First-principles data

formula; space group; functional; volume [Å³/atom]; experiment
monoclinic V6C5; C2/m, no. 12; r2SCAN; 10; V6C5 (P3112): volume 9.79 Å³/atom (diffraction)
Cu6InO8; Fm-3m, no. 225; r2SCAN; 13; -
La3SbSe2; Immm, no. 71; r2SCAN; 31; -
Ga2Sb2C4N2H16S7; C2/c, no. 15; r²SCAN+rVV10; 13; -
SrRhP; Pnma, no. 62; r²SCAN+rVV10; 22; -
CuIn3P2Te2; P-4m2; HSE06; 28; -
BaPd2Ga; Pmmn, no. 59; r²SCAN+rVV10; 23; -
MgHf2N3; Immm, no. 71; r2SCAN; 11; -